intermetallic AuIn4 (C2/m, no. 12), (100) face, d_slab = 9.2 Å | r2SCAN+rVV10 | work function: 4.13 eV
hcp Al (P63/mmc), (10-10) surface, 14.8 Å film | MS2 | work function: 4.22 eV; vs observed: Al (Fm-3m): work function = 4.3 eV (approximate value)
intermetallic AuSn4, (001)-oriented slab, thickness of about 10 Å, with substitution of the outermost Sn by Pb | DFT (PBE) | work function: 3.87 eV
B1 lanthanum monoselenide, (110) face, d_slab = 17.0 Å | r2SCAN+D3(BJ) | work function: 2.31 eV
ruthenium palladium silicide RuPdSi2 (P21, no. 4), (001) face, d_slab = 14.2 Å | optB86b-vdW | work function: 4.86 eV
Pt2GeSi (Pmn21), (100) surface, 3.6 Å film | DFT-LDA | work function: 5.08 eV
hafnium vanadium sulfide HfVS4 (P2/m, no. 10), free-standing 2D crystal, 1L nanosheet | PBE+D3(BJ) | work function: 5.85 eV
simple cubic Ge (Pm-3m), (001) surface, 16.3 Å film | DFT (PBE) | work function: 4.21 eV; vs observed: Ge (Fd-3m): work function = 4.77 eV ((001) face)
TiNbGe2 (Cmmm), (100) surface, 5.4 Å film | DFT-LDA | work function: 4.15 eV
CuSe2 (Pnnm), (100) surface, 9.9 Å film | DFT-LDA | work function: 5.05 eV
lanthanum nickel zinc silicide LaNiZnSi (Cmmm, no. 65), (100) face, d_slab = 10.4 Å | DFT (PBEsol) | work function: 3.28 eV
intermetallic PtCuSn2 (P-3m1, no. 164), (10-10) face, d_slab = 7.0 Å | DFT-LDA | work function: 4.49 eV